Computed values

formula & space group & case & theory & remark & result & lab value \\
\hline
rock-salt silver chloride & Fm$\bar{3}$m & -3% (110) biaxial strain & GFN1-xTB (tight binding) & - & theoretical band gap 1.71 eV & unstrained AgCl (rock-salt, Fm-3m): band gap = 3.2 eV (300 K, indirect) \\
rock-salt yttrium bismuthide & Fm$\bar{3}$m & - & PET-OMat-S (machine-learned potential) & - & incompressibility 51 GPa & - \\
Ta3AlC2 & P63/mmc & +0.75% biaxial strain in the (10-10) plane & SevenNet-0 (machine-learned potential) & - & mean atomic volume 13.5 Å3/atom & unstrained Ta3AlC2 (P63/mmc): volume = 13.18 Å³/atom (293 K, diffraction) \\
SnTi$_2$Sr$_3$O$_9$ & P4/mmm & - & r2SCAN meta-GGA & doubtful & hole conductivity effective mass (directional harmonic mean) 1.190 m_0 & - \\
AlGa$_3$P$_3$As & Cm & - & r2SCAN meta-GGA & doubtful & conduction-band effective mass 0.15 m_0 & - \\
ScHf2Nb & Pmm2 & -2% biaxial strain in the (001) plane & MS2 & - & electronic DOS in a window of about ±0.2 eV centered on the Fermi energy 0.923 states/eV per atom; average v$_F$ 2.936 10⁵ m/s; strain energy 10.27 meV/atom; mean in-plane stress σ$_∥$ (positive = tensile) -3.772 GPa & - \\
MgCoGe2N4 & Cm & - & DFT-LDA & - & density of states at the Fermi level 0.604 states/eV per atom; electron spin polarization in an energy window around E$_F$ -70.82 %; maximum spin magnetic moment on a single atom 1.791 μB & - \\
HgCa$_2$Sb & Fm$\bar{3}$m & +1% (111) biaxial strain & DFT-LDA & doubtful & strain energy 1.514 meV/atom & - \\
SnSi$_{11}$ & C222 & external pressure of 6 GPa & GFN1-xTB (tight binding) & - & mean atomic volume 16.4 Å3/atom & - \\
stannite copper manganese tin sulfide & - & - & GGA-PBEsol & - & electronic DOS in a window of about ±0.2 eV centered on the Fermi energy 0.131 states/eV per atom; electron spin polarization in an energy window around E$_F$ 19.01 %; maximum spin magnetic moment on a single atom 3.990 μB & ordered moment = 4.28 μB (single crystal, for Mn, 2 K, single-crystal neutron diffraction) \\
SrBaOSe & P4/mmm & cell parameters taken from BaSrOS & MS2 & doubtful & conduction-band effective mass 0.38 m_0 & - \\
L10 MnPt & - & - & RPBE & - & net magnetization 0.00 Bohr magnetons per atom & - \\